tetragonal Hf2MnCo (I4/mmm); DFT (PBEsol); V/N 14.9 Å^3/atom
hexagonal Pt2Cu3 (P63/mmc); DFT (PBE); V/N 16.2 Å^3/atom
Zr2CN (R-3m); DFT (PBEsol); V/N 12.3 Å^3/atom
C54 TiSi2 (Fddd), ε_[100] = +1.2%, uniaxial; PET-OMAD-S (machine-learned potential); V/N 13.9 Å^3/atom; vs experiment: unstrained TiSi2 (Fddd): volume 14.14 Å³/atom (diffraction)
orthorhombic SiGe (Iba2); DFT (PBEsol); V/N 19.4 Å^3/atom
D023 HfAl3 (I4/mmm), at 10 GPa; r2SCAN meta-GGA; V/N 15.6 Å^3/atom
IrCoSi2 (Pmn21); PET-OMat-S (machine-learned potential); V/N 13.2 Å^3/atom
monoclinic VPdTe2S2 (P2/m); DFT (PBEsol); V/N 20.9 Å^3/atom
CrSi2 (P6422), +2.4% uniaxial strain along [0001]; DFT (PBEsol); V/N 11.7 Å^3/atom; vs experiment: unstrained CrSi2 (P6422): volume 12.02 Å³/atom (diffraction)
cubic S (Pm-3m); AM05; V/N 16.3 Å^3/atom; vs experiment: S (Fddd): volume 26.15 Å³/atom (293 K, diffraction)
orthorhombic PdPtGe2 (Pmc21); DFT (PBE); V/N 16.9 Å^3/atom
YLuAl2O6 (P21/c); DFT (PBEsol); V/N 11.9 Å^3/atom
tetragonal Na4BN2Cl (P4/mmm); PET-MAD-S 1.6 (machine-learned potential); V/N 25.9 Å^3/atom
hexagonal La2SSe2 (P-6m2); r2SCAN meta-GGA; V/N 34.9 Å^3/atom
orthorhombic NbMoO5 (Amm2); DFT (PBEsol); V/N 13.4 Å^3/atom
Ni4GeSi3 (R3), +1.2% uniaxial strain along [1-100]; DFT-LDA; V/N 11.3 Å^3/atom
orthorhombic YNbO4 (Cmmm), under 4.5 GPa pressure; MACE-MPA-0 (machine-learned potential); V/N 13.4 Å^3/atom; vs experiment: YNbO4 (C2/c) at ambient pressure: volume 12.36 Å³/atom (diffraction)
monoclinic TiSi2O6 (C2), -1% equibiaxial strain in (100); MACE-MPA-0 (machine-learned potential); V/N 15.0 Å^3/atom
L11 PtCu (R-3m); WC; V/N 13.6 Å^3/atom
rhombohedral BiFeO3 (R3m); DFT (PBEsol); V/N 11.8 Å^3/atom; vs experiment: BiFeO3 (R3c): volume 12.48 Å³/atom (diffraction)
Ni4GeSi (P-6m2); DFT (PBE); V/N 11.5 Å^3/atom
ZrGeO4 (P4/nbm); rigid-ion Morse (force field); V/N 10.4 Å^3/atom; vs experiment: ZrGeO4 (I41/a): volume 10.41 Å³/atom (diffraction)
W2Mo2S3Se5 (P3m1), at 4 GPa; GFN1-xTB (tight binding); V/N 17.3 Å^3/atom
Sc8AlBN10 (R-3m); DFT (PBE); V/N 10.6 Å^3/atom